Computed values

Task: estimate the SevenNet-l3i5 (machine-learned potential) result for ThTi2O6 [C2/m] (+1% uniaxial strain along [001]).
Answer: volume 13 Å³/atom
Measurements on unstrained ThTi2O6 (C2/m) find a volume of 12.84 Å³/atom (diffraction).

Task: estimate the DFT (LDA) result for TaTi₂ReS₈ [P2/m, #10].
Answer: density of states within about 0.4 eV of the Fermi level 0.505 states/eV per atom

Q: What does DFT-PBEsol give for trigonal Mg₃Bi₂?
A: The volume is 28 Å³/atom.

Task: estimate the DFT-PBE result for Ni₅Pd₃ [I4/mmm, #139] (+1% biaxial strain in the (001) plane).
Answer: volume 13 Å³/atom

Q: What does CHGNet 0.3.0 (machine-learned potential) give for Sr₃HfSn₂O₉ [P4/mmm, #123] (remark: without LO-TO splitting)?
A: The top optical phonon is 755 cm-1.

Q: What does DFT-PBE give for Y3ScCu4 [Im-3m] (+3% biaxial strain in the (001) plane) (remark: doubtful: the k-mesh, or the interpolation on it, may be too coarse)?
A: The density of states within about 0.2 eV of the Fermi level is 0.685 states/eV per atom.

Q: What does DFT-PBE give for SnGe3Te4 [R-3m]?
A: The volume is 29 Å³/atom.

Task: estimate the DFT-PBEsol result for LiCuPbN₂ [P-4m2, #115].
Answer: density 7.932 g/cm³, mean distance to the nearest neighbour 2.182 Å, lattice constant a 3.741 Å, lattice constant c 4.573 Å and mean distance from the Cu site to its 6 nearest neighbours 2.182 Å

Task: estimate the rev-vdW-DF2 result for Ba₂TiTaO₆ [P4/mmm, #123].
Answer: density of states within about 0.2 eV of the Fermi level 0.235 states/eV per atom

Task: estimate the HSE06@PBE result for KNaZn2F6 [Fm-3m] (+1.5% uniaxial strain along [001]).
Answer: calculated band gap 5.8 eV

Task: estimate the SevenNet-l3i5 (machine-learned potential) result for Ge₄S₃Se₅ [C2, #5] (+1% biaxial strain in the (001) plane).
Answer: volume 28 Å³/atom

Task: estimate the SCAN result for hexagonal Ni₂In (remark: doubtful: the average over energy may be far from the value at the Fermi level itself, and can even change the other way).
Answer: density of states within about 0.2 eV of the Fermi level 0.651 states/eV per atom

Task: estimate the DFT-PBEsol result for Bi₂O₂S [I4/mmm, #139].
Answer: volume 17 Å³/atom

Q: What does DFT-PBEsol give for YAlN₂ [P-4m2, #115]?
A: The static permittivity is 12.

Q: What does GLLB-SC give for Ga₅AlP₃As₃ [Pm, #6] (+1.2% biaxial strain in the (010) plane)?
A: The calculated band gap is 1.5 eV.

Task: estimate the LAK result for MnBi2S4 [R-3m].
Answer: largest spin moment on one atom 4.447 μB